Computed values

Q: What does PET-OMat-S (machine-learned potential) give for In5N3P2 (space group R-3m)?
A: The Voigt–Reuss–Hill shear modulus is 42.73 GPa, the Young's modulus E in the Hill approximation is 113.2 GPa, the elastic stiffness c11 is 159.1 GPa, the elastic stiffness c12 is 96.04 GPa, the elastic stiffness c13 is 76.27 GPa and the elastic stiffness c33 is 157.2 GPa.

Task: estimate the PET-OMAD-S (machine-learned potential) result for lanthanum orthovanadate (LaVO4) (space group Pban).
Answer: Voigt–Reuss–Hill shear modulus 33.58 GPa, Young's modulus E in the Hill approximation 91.93 GPa, ν (Hill average) 0.369, aggregate compressional wave velocity VP 5.574 km/s, vt (polycrystal) 2.542 km/s and θD from elastic constants 358.1 K

Q: What does PET-OMAD-S (machine-learned potential) give for CdZn3O4 (space group P-43m)?
A: The Voigt–Reuss–Hill shear modulus is 32.25 GPa, the Young's modulus E in the Hill approximation is 89.46 GPa, the elastic stiffness c11 is 155.7 GPa, the elastic stiffness c12 is 119.8 GPa, the elastic stiffness c44 is 47.73 GPa and the ν (Hill average) is 0.387.

Q: What does PET-MAD-S 1.6 (machine-learned potential) give for RbCl2F (space group P4/mmm)?
A: The Voigt–Reuss–Hill shear modulus is 6.29 GPa, the Young's modulus E in the Hill approximation is 17.22 GPa, the elastic stiffness c11 is 31.72 GPa, the elastic stiffness c12 is 14.57 GPa, the elastic stiffness c13 is 6.75 GPa and the elastic stiffness c33 is 90.99 GPa.

Task: estimate the PET-OMat-S (machine-learned potential) result for NbTaHf2C4 (space group Cmmm).
Answer: Voigt–Reuss–Hill shear modulus 185.9 GPa, Young's modulus E in the Hill approximation 451.5 GPa, ν (Hill average) 0.215, aggregate compressional wave velocity VP 6.562 km/s, vt (polycrystal) 3.956 km/s and θD from elastic constants 571.0 K

Task: estimate the PBEsol result for RhLiKRbH6 (space group P3m1).
Answer: Voigt–Reuss–Hill shear modulus 10.79 GPa, Young's modulus E in the Hill approximation 26.79 GPa, elastic stiffness c11 38.14 GPa, elastic stiffness c12 11.70 GPa and elastic stiffness c13 -1.62 GPa

Task: estimate the PBEsol result for Ta4As3P5 (space group P1).
Answer: Voigt–Reuss–Hill shear modulus 113.9 GPa, Young's modulus E in the Hill approximation 277.6 GPa, highest zone-center phonon frequency of the computed cell 387.0 cm-1, enthalpy of mixing ΔH_mix from the C2/m end members TaAs2 and TaP2 14.85 meV/atom, ν (Hill average) 0.218 and aggregate compressional wave velocity VP 5.824 km/s

Task: estimate the r2SCAN result for PbCl2-type calcium difluoride.
Answer: Voigt–Reuss–Hill shear modulus 36.31 GPa, Young's modulus E in the Hill approximation 95.69 GPa, ν (Hill average) 0.318, aggregate compressional wave velocity VP 6.230 km/s and vt (polycrystal) 3.219 km/s
Measurements on CaF2 (Fm-3m) find a shear modulus of 42.7 GPa (298 K, ultrasonic pulse superposition), a Young's modulus of 98.6 GPa (polycrystal, hot-pressed), a Poisson's ratio of 0.28 (polycrystal, hot forged), a longitudinal speed of sound of 6.696 km/s (273.1 K, Hill average of single-crystal constants) and a transverse speed of sound of 3.67 km/s (295.5 K, Hill average of single-crystal constants).